Q: What does HSEsol give for tetragonal Ti3Zn2Si in #123?
A: The mean atomic volume is 14.5 A^3/atom.

Task: estimate the PBEsol result for cubic Cu3In in #221 (on the lattice of Cu3Al).
Answer: average DOS within approximately ±0.2 eV of the Fermi level 0.260 states/eV per atom, average band velocity magnitude at EF 12.10 10⁵ m/s, polarization-averaged intraband plasma energy 9.343 eV and product of resistivity and electron mean free path, averaged over directions 7.002 10⁻¹⁶ Ω m²

Q: What does OFR2 give for Ta4Ge3P in C2?
A: The average DOS within approximately ±0.4 eV of the Fermi level is 0.691 states/eV per atom.

Task: estimate the MACE-MPA-0 (machine-learned potential) result for GdCo2IrPt2 in Imma.
Answer: bulk modulus K 176 GPa

Task: estimate the B3PW91 result for GaB2P3 in P3m1.
Answer: calculated E_gap 1.26 eV

Q: What does rSCAN give for orthorhombic V3Cu in #65 (at 10 GPa)?
A: The average DOS within approximately ±0.2 eV of the Fermi level is 0.832 states/eV per atom and the average band velocity magnitude at EF is 3.573 10⁵ m/s.

In experiments on CuAlSe2 (I-42d), the volume is 21.54 Å³/atom (diffraction).
Q: What does r2SCAN give for chalcopyrite CuAlSe2?
A: The mean atomic volume is 21.6 A^3/atom.

Q: What does HSE06 give for tetragonal Pd5Pt3Si4 in #121?
A: The average DOS within approximately ±0.4 eV of the Fermi level is 0.267 states/eV per atom, the polycrystalline shear modulus in the Voigt-Reuss-Hill approximation is 63.83 GPa, the VRH-averaged elastic modulus E is 172.5 GPa, the frequency of the highest optical mode at Γ in the computed cell is 410.4 cm⁻¹, the formation energy referenced to the I4/mmm phases of Pt2Si and Pd2Si is -17.51 meV per atom and the Voigt-Reuss-Hill Poisson ratio ν_VRH is 0.351.

Q: What does HSE06 give for monoclinic NaGaAs in #12 (at 6 GPa) (remark: without LO-TO splitting)?
A: The highest phonon wavenumber at q = 0 (without LO–TO splitting) is 292 cm⁻¹.

Task: estimate the r2SCAN result for rhombohedral Ba2AsI in #166.
Answer: calculated lowest direct band-gap energy E_dir 1.503 eV

Q: What does r2SCAN give for HfZrNi2 in Amm2?
A: The average DOS within approximately ±0.2 eV of the Fermi level is 0.561 states/eV per atom, the average band velocity magnitude at EF is 3.547 10⁵ m/s, the polarization-averaged intraband plasma energy is 3.714 eV and the product of resistivity and electron mean free path, averaged over directions is 15.86 10⁻¹⁶ Ω m².

Task: estimate the PBEsol result for monoclinic InGaSSe2 in #9.
Answer: lowest q = 0 optical phonon frequency ν_opt (minus sign if imaginary) 39.47 cm⁻¹, mean clamped-ion dielectric constant 5.687 and static refractive index n(0) averaged over directions 2.385

Task: estimate the LDA result for AgCuIn2Bi2 in F222.
Answer: calculated E_gap 0.00 eV

Q: What does PBEsol give for trigonal InGaPAs in #156 (-0.8% biaxial strain in the (10-10) plane)?
A: The mean atomic volume is 23.8 A^3/atom.

Q: What does LDA give for orthorhombic Pt5Cu in #38?
A: The average DOS within approximately ±0.4 eV of the Fermi level is 1.372 states/eV per atom.

Task: estimate the HSE06 result for cubic MnAl4 in #229.
Answer: magnetic moment 0.00 μ_B/atom

Q: What does BEEF-vdW give for cubic AgCuSb in #216?
A: The mean atomic volume is 20.7 A^3/atom.

Q: What does PBEsol give for CdHgZnS3 in Imm2?
A: The calculated lowest direct band-gap energy E_dir is 0.600 eV.

Q: What does PBEsol give for tetragonal TaVNbRu in #99?
A: The bulk modulus K is 229 GPa.

Q: What does LDA (VWN) give for tetragonal NiPt5Co2 in #139?
A: The average DOS within approximately ±0.4 eV of the Fermi level is 1.401 states/eV per atom, the near-EF spin polarization is -51.33 % and the largest atomic spin magnetic moment is 1.875 μB.

Q: What does r²SCAN50 give for rhombohedral KNa2P in #160?
A: The calculated E_gap is 2.46 eV.

Task: estimate the HISS result for monoclinic Sc6Bi2SbS3 in #12 (+1.6% uniaxial strain along [010]).
Answer: average DOS within approximately ±0.4 eV of the Fermi level 0.362 states/eV per atom, E(ε) − E(0) 1.922 meV per atom and uniaxial stress (tension positive) 1.745 GPa

Task: estimate the PBEsol result for tetragonal MgAg2SnS4 in #82.
Answer: orientationally averaged effective hole mass (harmonic average) 0.368 mₑ, polycrystalline shear modulus in the Voigt-Reuss-Hill approximation 15.36 GPa, VRH-averaged elastic modulus E 42.50 GPa, elastic stiffness c11 72.40 GPa and elastic stiffness c12 55.44 GPa

Q: What does r2SCAN give for Hf2Pt2GaSb in I-42d?
A: The effective mass of electrons is 0.80 mₑ.

Q: What does PBEsol give for trigonal K2RhO2F in #164 (remark: doubtful)?
A: The effective mass of electrons is 4.31 mₑ.

Task: estimate the PBEsol+SOC result for triclinic PbMg2CdTeSSe2 in #1 (remark: doubtful: it includes the strain energy of another functional's geometry).
Answer: formation energy from the elements -0.73 eV atom⁻¹

Task: estimate the HSE06 result for monoclinic Cd2Mg3ZnS6 in #8.
Answer: calculated E_gap 3.16 eV

Task: estimate the PBEsol result for tetragonal HfZn2Sb in #119.
Answer: Debye characteristic temperature from elastic data 319.6 K

Q: What does PBEsol give for tetragonal CsHI2 in #140?
A: The effective mass of electrons is 0.71 mₑ.

Q: What does r2SCAN give for orthorhombic Li4AuNI2 in #71?
A: The formation energy from the elements is -0.88 eV atom⁻¹.

Task: estimate the HSE06 result for tetragonal Ag2GaScS4 in #82 (on the lattice of Ag2GaAlS4).
Answer: calculated E_gap 3.03 eV

Task: estimate the PET-OMat-S (machine-learned potential) result for orthorhombic Zr2AuZn in #65.
Answer: bulk modulus K 110 GPa